{"compound": "Pd5Pt7Al4", "space_group": "#38", "method": "HSE06", "computed VBM–CBM gap [eV]": 0.00}
{"compound": "thallous chloride", "space_group": "#225", "system": "(001) facet, film thickness 15.8 Å", "method": "LAK", "computed VBM–CBM gap [eV]": 3.04, "observed": "bulk TlCl (Pm-3m): band gap = 3.22 eV (indirect)"}
{"compound": "bismuth manganite", "space_group": "#62", "system": "(100) facet, film thickness 11.2 Å", "method": "HISS", "computed VBM–CBM gap [eV]": 2.16, "observed": "bulk BiMnO3 (monoclinic distorted perovskite, C2/c): band gap = 0.9 eV (powder, soft X-ray emission and absorption)"}
{"compound": "RbCaSb", "space_group": "P4/nmm", "system": "(100) surface, 16.0 Å film", "method": "LAK", "computed VBM–CBM gap [eV]": 1.34}
{"compound": "MoRu2", "space_group": "P63/mmc", "system": "(0001) surface, 19.6 Å film", "method": "r2SCAN", "computed VBM–CBM gap [eV]": 0.00}
{"compound": "Y3Cu3AlIn2", "space_group": "#38", "method": "optB88-vdW", "computed VBM–CBM gap [eV]": 0.00}
{"compound": "Cd2HgO3", "space_group": "#166", "system": "(11-20) facet, film thickness 5.1 Å", "method": "HSE06", "computed VBM–CBM gap [eV]": 1.79}
{"compound": "MgRuRhSi", "space_group": "#216", "system": "(110) facet, film thickness 8.4 Å", "method": "AM05", "computed VBM–CBM gap [eV]": 0.00}
{"compound": "Ti6N5", "space_group": "C2/m", "method": "r2SCAN", "computed VBM–CBM gap [eV]": 0.00}
{"compound": "BaMgO2", "space_group": "#129", "system": "(100) facet, film thickness 7.8 Å", "method": "HSE06", "computed VBM–CBM gap [eV]": 3.74}
{"compound": "Ga2PAs", "system": "(0001) surface slab, ~13 Å thick, outermost Ga replaced by In", "method": "N12-SX", "computed VBM–CBM gap [eV]": 0.00}
{"compound": "cubic strontium titanium oxide", "space_group": "#221", "method": "TPSS", "computed VBM–CBM gap [eV]": 2.10, "observed": "band gap = 3.2 eV (bulk)"}
{"compound": "LiNbO3-type zinc metastannate", "space_group": "#161", "method": "PBEsol+D3", "computed VBM–CBM gap [eV]": 1.08, "observed": "band gap = 3.4 eV"}
{"compound": "HfSn2GeO8", "space_group": "#65", "method": "HISS+SOC", "computed VBM–CBM gap [eV]": 4.82}
{"compound": "V5WRu4", "space_group": "#123", "system": "(101) facet, film thickness 11.7 Å", "method": "r²SCAN+SOC", "computed VBM–CBM gap [eV]": 0.00}
{"compound": "BaSbO2Cl", "space_group": "#63", "system": "(100) facet, film thickness 11.6 Å", "method": "HSE06", "computed VBM–CBM gap [eV]": 2.83}
{"compound": "Ti2NbCu12", "space_group": "I4/m", "method": "HSE06", "computed VBM–CBM gap [eV]": 0.00}
{"compound": "KLi2SbSe4", "space_group": "#121", "system": "(100) facet, film thickness 7.0 Å", "method": "PBEsol", "computed VBM–CBM gap [eV]": 1.66}
{"compound": "ZrNb4Mn5", "space_group": "#123", "system": "(101) facet, film thickness 11.9 Å", "method": "WC", "computed VBM–CBM gap [eV]": 0.00}
{"compound": "Ca2Rh", "space_group": "I4/mcm", "system": "(101) surface, 11.5 Å film", "method": "SOGGA", "computed VBM–CBM gap [eV]": 0.00}
{"compound": "ZrTaSi", "space_group": "#139", "system": "(001) facet, film thickness 14.6 Å", "method": "LDA", "computed VBM–CBM gap [eV]": 0.00}
{"compound": "Sb2SSeI2", "space_group": "#6", "system": "2D form, 1L", "method": "HISS+SOC", "computed VBM–CBM gap [eV]": 1.81}
{"compound": "stannous bromide", "space_group": "#176", "system": "(10-11) facet, film thickness 8.1 Å", "method": "SG4", "computed VBM–CBM gap [eV]": 2.83, "observed": "bulk SnBr2 (Pnma): band gap = 3.4 eV (powder, 300 K, diffuse reflectance)"}
{"compound": "MgYPd", "space_group": "#189", "system": "(10-10) facet, film thickness 19.2 Å", "method": "r²SCAN+D3(BJ)-ATM", "computed VBM–CBM gap [eV]": 0.00}
{"compound": "Hf3RuZn2", "system": "(110) surface slab, thickness ≈ 9 Å", "method": "HSE06", "computed VBM–CBM gap [eV]": 0.00}
{"compound": "BiSbSeTe2", "space_group": "#160", "system": "2D form, 3-layer-thick film", "method": "HSE06", "computed VBM–CBM gap [eV]": 0.72}
{"compound": "InGaAsSb", "space_group": "#17", "system": "(110) facet, film thickness 4.3 Å", "method": "HSE12+SOC", "computed VBM–CBM gap [eV]": 1.99}
{"compound": "YClBr2", "space_group": "#12", "system": "2D form, 1L", "method": "HSE06+D3(BJ)", "computed VBM–CBM gap [eV]": 5.44}
{"compound": "MgRhPdZn", "space_group": "#216", "system": "(110) facet, film thickness 6.4 Å", "method": "HISS+SOC", "computed VBM–CBM gap [eV]": 0.00}
{"compound": "V3Mo2Rh", "space_group": "#123", "system": "(101) facet, film thickness 8.6 Å", "method": "HISS", "computed VBM–CBM gap [eV]": 0.00}
{"compound": "potassium chromium disulfide", "space_group": "#164", "system": "(10-10) facet, film thickness 6.2 Å", "method": "SCAN+rVV10", "computed VBM–CBM gap [eV]": 0.90}
{"compound": "K2HfHF5", "space_group": "Amm2", "method": "evGW@r²SCAN", "computed VBM–CBM gap [eV]": 9.55}